2H-SiC (space group P6$_{3}$mc) was studied in PBE0@PBE, where its calculated smallest direct gap equals 5.736 eV. In experiments on SiC (3C, F-43m), the smallest direct gap is 6.0 eV (298 K).
4H-ZnS (relaxed from P63mc) was studied in r²SCAN, where its calculated smallest direct gap equals 2.828 eV. In the lab, ZnS (P63mc) shows a band gap of 3.85 eV (4H).
zinc-blende BP (space group F$\bar{4}$3m) (at p = 6 GPa) was studied in GLLB-SC, where its calculated smallest direct gap equals 4.141 eV. As measured, BP (F-43m) has a smallest direct gap of 4.25 eV (film, photo- and electroreflectance).
LuBO$_{3}$ (space group R$\bar{3}$c) (lattice parameters set to ScBO$_{3}$ values) was studied in PBEsol, where its calculated smallest direct gap equals 5.361 eV.
half-Heusler ScNiSb (under biaxial strain of +0.75% in the (001) plane) was studied in PBEsol+SOC, where its calculated smallest direct gap equals 1.237 eV.
Within PBEsol, LiZnN (space group F-43m) is found to have a calculated smallest direct gap of 0.681 eV. As measured, it has a band gap of 1.98 eV (photoacoustic spectroscopy).
Within HSE06@PBE, BaAlGeH (space group P3m1) (-2% biaxial strain in the (0001) plane) is found to have a calculated smallest direct gap of 1.831 eV.
half-Heusler TiPtGe was studied in HSE03, where its calculated smallest direct gap equals 2.395 eV.
Within PBEsol, rock-salt NaBr is found to have a calculated smallest direct gap of 4.080 eV. In experiments on it, the band gap is 7.7 eV (single crystal).
rock-salt NaF (space group Fm$\bar{3}$m) (under biaxial strain of +1% in the (001) plane) was studied in AM05, where its calculated smallest direct gap equals 6.256 eV. When unstrained NaF (Fm-3m) is measured, the band gap is 11.5 eV.
Within HSE06@PBE, the magnesium zinc oxide MgZnO$_{2}$ (space group P3m1) is found to have a calculated smallest direct gap of 3.584 eV. Measurements on MgZnO2 (alloy, P63mc) find a band gap of 4.5 eV (film).
AlH3 (space group R-3c) (at 20 GPa) was studied in PBEsol, where its calculated smallest direct gap equals 3.362 eV. In experiments on AlH3 (R-3c) at ambient pressure, the optical gap is 3.72 eV (powder, UV-vis diffuse reflectance absorption edge).
Within r²SCAN, Li2O (space group Fm-3m) (+0.75% shear strain between [001] and [110]) is found to have a calculated smallest direct gap of 6.124 eV.
Within PBEsol, AlB$_{2}$P$_{2}$As (space group I$\bar{4}$m2) (+1.5% strain along [001], no Poisson relaxation) is found to have a calculated smallest direct gap of 0.632 eV.
Within GW (G0W0@PBEsol), the sodium oxide Na$_{2}$O (space group Fm$\bar{3}$m) (at p = 15 GPa) is found to have a calculated smallest direct gap of 5.007 eV.
alpha-quartz SiO$_{2}$ (space group P3$_{1}$21) (under biaxial strain of +1% in the (0001) plane, other dimensions fixed) was studied in HSE06@PBE, where its calculated smallest direct gap equals 7.921 eV. Measurements on unstrained SiO2 (P42/mnm) find an optical gap of 8.75 eV (single crystal, 290 K, optical absorption threshold).
BeCdSSe (space group P3m1) (under biaxial strain of -1.2% in the (0001) plane) was studied in HSE06@PBE, where its calculated smallest direct gap equals 1.812 eV.
vacancy-ordered double perovskite Cs$_{2}$SnCl$_{6}$ (under biaxial strain of +0.5% in the (001) plane) was studied in GLLB-SC, where its calculated smallest direct gap equals 5.071 eV. In experiments on unstrained Cs2SnCl6 (vacancy-ordered double perovskite, Fm-3m), the band gap is 3.9 eV.
rock-salt NaCl (space group Fm-3m) (-1.5% biaxial strain in the (001) plane) was studied in HSE06, where its calculated smallest direct gap equals 6.703 eV. Experiment gives unstrained NaCl (Fm-3m) a band gap of 8.75 eV.
Within HSE06@PBE, rock-salt BaO (space group Fm$\bar{3}$m) (at p = 3 GPa) is found to have a calculated smallest direct gap of 3.188 eV. As measured, BaO (NaCl type, Fm-3m) at ambient pressure has a smallest direct gap of 3.98 eV (single crystal, 2 K, direct gap at X point).
Zr$_{2}$N$_{2}$S (space group P$\bar{3}$m1) was studied in LDA, where its calculated smallest direct gap equals 1.551 eV.
Within PBEsol, the yttrium gallium nitride YGaN$_{2}$ (space group P$\bar{4}$m2) is found to have a calculated smallest direct gap of 1.746 eV.
Within B3PW91, BN (space group F-43m) (at 16 GPa) is found to have a calculated smallest direct gap of 11.04 eV. Experimentally, BN (hexagonal (layered), P63/mmc) has a smallest direct gap of 6.42 eV (film, 300 K, photocurrent excitation spectroscopy).
ZnSiN$_{2}$ (space group R3m) (under biaxial strain of +1.5% in the (0001) plane) was studied in HSE06@PBE, where its calculated smallest direct gap equals 2.029 eV.